Calculated properties

crystal  symmetry  case  theory  mean atomic volume [Å³/atom]  experiment
triclinic Ge1 O6 Si1 Sn1  #1  (001)-plane biaxial strain: -3%  GGA-PBE  14.6  -
monoclinic O6 Si2 Zr1  #15  -  rigid-ion Morse (force field)  12.6  -
orthorhombic Ge1 O8 Si1 Sn2  #47  +0.5% uniaxial deformation along [100]  PET-MAD-S 1.6+D3(BJ) (machine-learned potential)  10.4  -
monoclinic La1 O8 Sc1 Ta2  #5  -  MACE-MPA-0+D3(BJ) (machine-learned potential)  12.5  -
rhombohedral Ga1 In1 Se2  #160  at p = 2 GPa  LDA  24.4  -
wurtzite cuprous chloride  -  (0001)-plane biaxial strain: -1.5%  PET-OMat-S (machine-learned potential)  19.4  unstrained CuCl (P63mc): volume 21.25 Å³/atom (diffraction)
defect chalcopyrite mercury gallium selenide  #82  (110)-plane biaxial strain: -1%  PET-MAD-S 1.6 (machine-learned potential)  25.8  -
CdZn2SSe2  P3m1  -  SevenNet-0 (machine-learned potential)  24.4  -
B1 strontium telluride  -  -  LDA  35.0  -
cubic Fe1 Mn1 O6 Sr2  #225  -  PET-OMat-S (machine-learned potential)  11.9  -
trigonal Cd1 Cu2 O4 Sn1  #164  (11-20)-plane biaxial strain: +0.8%  r²SCAN  14.6  -
trigonal Al1 In2 P3  #156  -  GGA-PBEsol  23.7  -